Within PBE+U, Ca2NiOsO6 in P2_1/c is found to have a magnetic moment of 0.00 μB per atom. Experiment gives it a saturation moment per atom of 0.048 μB (powder, 5 K, SQUID hysteresis loop to 5 T). Within DFT (PBE), KIn2CSb in P4mm (remark: doubtful) is found to have a density of states within about 0.2 eV of the Fermi level of 0.315 states/eV per atom. A 2D sheet of Bi2SSeTe was studied in DFT (PBEsol), where its lowest optical phonon at the zone centre (negative if imaginary) equals 42.82 cm⁻¹. CrReO6 in P4/mmm (under 5 GPa) was studied in DFT (r2SCAN), where its density of states at the Fermi level equals 0.280 states/eV per atom. Within MACE-MPA-0 (machine-learned potential), Y2GeSiO7 in Pm (+2% (001) biaxial strain, out-of-plane dimension fixed) is found to have an energy relative to the unstrained cell of 8.181 meV/atom and a mean in-plane stress, positive in tension of 4.479 GPa. TiSi3O8 in P3m1 (under biaxial strain of +3% in the (10-10) plane) was studied in rigid-ion Morse (force field), where its volume equals 19.1 Å³ per atom. Al2SeS in P3m1 was studied in HSE06@PBE, where its theoretical band gap equals 1.92 eV. Within DFT (PBEsol), TaAs in P-6m2 is found to have a formation energy of -0.60 eV per atom. TaNb3As2N2 in Pmm2 was studied in DFT (PBEsol) (remark: without LO-TO splitting), where its highest zone-center phonon equals 510 cm⁻¹. Within MACE-MPA-0 (machine-learned potential), Al5InGa2Sb2As6 in Pm (-1% axial strain in the [010] direction) is found to have a volume of 25.5 Å³ per atom. Within DFT (r2SCAN), LiNbO3-type LiTaO3 is found to have a theoretical smallest direct gap of 3.883 eV. In experiments on LiTaO3 (R3c), the smallest direct gap is 4.9 eV (298 K). Within rSCAN, NbAg in Pmma (at the lattice parameters of MoAg) is found to have a theoretical band gap of 0.00 eV. Within DFT (LDA), Na4IrO4 in I4/m (-2.4% axial strain in the [110] direction) is found to have a volume of 12.4 Å³ per atom. AgCuO4 in Amm2 was studied in DFT (PBEsol), where its lattice constant a equals 4.290 Å, its lattice constant b equals 2.932 Å, its lattice constant c equals 9.944 Å, its density equals 6.251 g/cm³ and its mean distance to the nearest neighbour equals 1.953 Å. Within DFT (PBEsol), CdSnS2 in P4/mmm is found to have a volume of 21.6 Å³ per atom. Within MACE-MPA-0 (machine-learned potential), Nb2TiVSe8 in C2/m (under biaxial strain of +0.75% in the (001) plane) is found to have an energy relative to the unstrained cell of 0.845 meV/atom and a mean in-plane stress, positive in tension of 0.807 GPa. Na2Te3 in Cmce was studied in PBE+D3(BJ), where its formation energy equals -0.57 eV per atom. Within DFT (PBE), Li2CuMn3O8 in R-3m (remark: doubtful) is found to have a magnetic moment of 0.56 μB per atom. Li3In in Fm-3m was studied in PW91, where its theoretical band gap equals 0.00 eV. A sheet of CoCrS2Br2 (+0.5% biaxial strain in its plane) was studied in PET-OMat-S (machine-learned potential), where its energy relative to the unstrained cell equals 0.415 meV/atom and its mean in-plane stress, positive in tension equals 0.492 N/m. CdI2-type HfS2 (+3% (0001) biaxial strain, out-of-plane dimension fixed) was studied in PBE+D3(BJ), where its energy relative to the unstrained cell equals 19.28 meV/atom and its mean in-plane stress, positive in tension equals 4.629 GPa. Within DFT (PBEsol), Zn2Si in I4_1/amd (at the lattice parameters of Zn2Ge) is found to have a mean distance to the nearest neighbour of 2.724 Å and a mean distance from the Si site to its 16 nearest neighbours of 3.054 Å. LaYAl2O6 in P4/mmm (at 3 GPa) was studied in HSE06@PBE, where its theoretical smallest direct gap equals 5.361 eV. Within DFT (PBE), CsCu2I3 in Cmcm (+2.25% (010) biaxial strain, out-of-plane dimension fixed) is found to have a hole mass (harmonic mean over directions) of 1.605 m_e.